compound & symmetry & system & theory & remark & result & experiment \\
\hline
tin disulfide & Fd-3m, #227 & [001]–[110] shear strain: +3.6% & r²SCAN & - & calculated min. direct gap 1.461 eV & unstrained SnS2 (P-3m1): smallest direct gap 2.88 eV (optical measurement) \\
Cu1 In1 Zn1 & F-43m, #216 & in the PtZnIn lattice & SG4 & - & DOS within ~0.2 eV of EF 0.350 states/eV per atom; average Fermi velocity 12.27 10⁵ m/s & - \\
Sn4CGe3 & P3m1 & - & r²SCAN & - & lowest optical phonon frequency at Γ (imaginary shown as negative) 23.98 cm-1 & - \\
Al1 As3 B2 Ga1 P1 & Pm, #6 & - & GGA-PBEsol & - & formation energy -0.05 eV/atom & - \\
Zr5Hg & P4/mmm & on the lattice of Zr5Zn & MS-PBEl & - & calculated bandgap energy 0.00 eV & - \\
Ca1 S5 Sr4 & I4/mmm, #139 & - & r²SCAN & - & average volume per atom 26.7 Å³/atom & - \\
Zr5Cr & P4/mmm & - & GGA-PBEsol & without LO-TO splitting & highest optical phonon frequency at Γ 195 cm-1 & - \\
LaNi2SbAs & Cmcm & - & HSE & - & formation energy -0.89 eV/atom & - \\
gamma-indium monoselenide & R3m, #160 & - & mTASK & doubtful: the run may have ended in a false, metastable or unconverged electronic or spin state & calculated min. direct gap 1.638 eV & smallest direct gap 1.35 eV (rhombohedral) \\
Ga1 In1 S1 Se2 Te1 Zn1 & P1, #1 & - & GGA-PBEsol & - & directionally averaged hole effective mass (harmonic mean) 0.264 m_e; Voigt–Reuss–Hill shear modulus 20.45 GPa; Young's modulus (Voigt–Reuss–Hill average) 51.79 GPa; Γ-point frequency of the computational cell's topmost phonon branch 315.0 cm-1; E_mix (ref. ZnInGaSe3Te and ZnInGaS3Te, both P1) 1.644 meV per atom; Hill-averaged Poisson ratio 0.266 & - \\
HfTiSe2Te2 & P-3m1 & +1.5% uniaxial strain along [11-20] & HSE06+D3(BJ) & - & average volume per atom 24.0 Å³/atom & - \\
Ba2 H1 N2 & C2/c, #15 & ε_biax = +2% in the (001) plane & HSE & - & calculated bandgap energy 0.00 eV & - \\
Ge2 Si4 Ta2 Ti1 & C222, #21 & - & DFT-LDA & doubtful: it includes the strain energy of another functional's geometry & formation energy -0.53 eV/atom & - \\
C1 F5 N1 S2 & P-1, #2 & at p = 4 GPa & HSE06+D3(BJ) & without LO-TO splitting & highest optical phonon frequency at Γ 2025 cm-1 & - \\
Al2 Ga1 N1 P2 & Imm2, #44 & - & GGA-PBEsol & without LO-TO splitting & highest optical phonon frequency at Γ 525 cm-1 & - \\
Ca1 Cl8 Sr1 Zn2 & I-4, #82 & [001]–[110] shear strain: +1.8% & r²SCAN & without LO-TO splitting & highest optical phonon frequency at Γ 290 cm-1 & - \\